Task: estimate the AM05 result for NiCoMn2 in No. 47 (-2% biaxial strain in the (001) plane).
Answer: computed band gap 0.00 eV

Q: What does rVV10 give for MoWS2Te2 in No. 156?
A: The computed band gap is 0.49 eV.

As measured, SnSe2 (P-3m1) has a band gap of 1.0 eV (1T layered hexagonal (trigonal), optical absorption).
Q: What does LDA+SOC give for 1T-SnSe2?
A: The computed band gap is 0.21 eV.

Task: estimate the PBE+D4 result for a sheet of BiSbTe3.
Answer: computed band gap 0.86 eV

Task: estimate the PBE result for NiCo4Rh in No. 8 (+2% biaxial strain in the (001) plane).
Answer: computed band gap 0.00 eV

Task: estimate the PBE result for GeCSe4 in No. 12 (at 6 GPa).
Answer: computed band gap 0.00 eV

Task: estimate the GW (G0W0 from PBE) result for AlScN2 in No. 123 (+2% biaxial strain in the (001) plane).
Answer: computed band gap 1.83 eV

Q: What does LDA give for Sn2GeSi in No. 12 (+4.5% biaxial strain in the (100) plane, other dimensions held)?
A: The computed band gap is 0.00 eV.

Q: What does PBEsol give for SnCrO3 in No. 146 (remark: not the ground state)?
A: The computed band gap is 0.00 eV.

In experiments on SnSb (alloy, R-3m), the band gap is 0 eV (metallic, no gap).
Task: estimate the RPBE result for SnSb in No. 123.
Answer: computed band gap 0.00 eV

Task: estimate the WC result for Co2Mo in No. 227 (on the lattice of NbCo2).
Answer: computed band gap 0.00 eV

Task: estimate the HSE06@PBE result for Cd4SSe2Te in No. 6 (+1.5% uniaxial strain along [010]).
Answer: computed band gap 1.01 eV

Task: estimate the PBE0@PBE result for Ge2SeTe in No. 8 (+1% biaxial strain in the (010) plane).
Answer: computed band gap 1.31 eV

Task: estimate the HSE06@PBE result for Zr3HfO8 in No. 115 (-3% uniaxial strain along [110]).
Answer: computed band gap 6.11 eV

Task: estimate the r2SCAN result for Sn2ScKO6 in No. 38 (on the lattice of KScTi2O6).
Answer: computed band gap 3.01 eV

Experimentally, GaInO3 (β-Ga2O3 type, C2/m) has a band gap of 3.3 eV (approximate).
Task: estimate the LAK result for hexagonal GaInO3 in No. 194.
Answer: computed band gap 2.48 eV

Q: What does HSE06@PBE give for GaInSSe in No. 187 (-3% uniaxial strain along [0001])?
A: The computed band gap is 1.10 eV.

Q: What does PBEsol give for InSc2YN4 in No. 25 (+2.4% biaxial strain in the (001) plane, other dimensions held)?
A: The computed band gap is 0.69 eV.

Q: What does r2SCAN give for CuFe in P-6m2 (-2% biaxial strain in the (10-10) plane)?
A: The computed band gap is 0.00 eV.

Task: estimate the r2SCAN result for Al2YScO6 in No. 121.
Answer: computed band gap 3.48 eV

Task: estimate the B3LYP result for Zn2Mg2SeTe3 in No. 6 (+2% biaxial strain in the (001) plane).
Answer: computed band gap 2.02 eV

As measured, InSe (hexagonal) has a band gap of 1.32 eV (30 K).
Q: What does HSE06 give for monoclinic InSe in No. 12?
A: The computed band gap is 1.12 eV.

Task: estimate the PBEsol+D3 result for InAgSeS in No. 24 (on the lattice of AgGaSeS).
Answer: computed band gap 0.30 eV

Q: What does PBEsol give for PbWSi2O8 in No. 44 (at 5 GPa)?
A: The computed band gap is 0.00 eV.

Task: estimate the vdW-DF result for V2PBr in Amm2 (at 2.5 GPa).
Answer: computed band gap 0.00 eV

Task: estimate the AM05 result for Mn2Na2PAs in No. 99 (spins alternating (110) planes).
Answer: computed band gap 0.00 eV

Q: What does PBE0@PBE give for a sheet of SrPbPBr?
A: The computed band gap is 2.60 eV.

Q: What does HSE06 give for a sheet of Zr3TiSe4Te4?
A: The computed band gap is 0.00 eV.

Q: What does LDA give for WReMoNbS8 in No. 25?
A: The computed band gap is 0.00 eV.

Task: estimate the PBE result for CoNiC2O6 in R-3 (+1.6% biaxial strain in the (10-10) plane).
Answer: computed band gap 0.54 eV

Task: estimate the HSE06@PBE result for HfSiC2 in No. 156.
Answer: computed band gap 1.39 eV

Task: estimate the PBE+D3(BJ) result for Al2TeSe in No. 187 (+3% shear strain between [11-20] and [0001]).
Answer: computed band gap 0.83 eV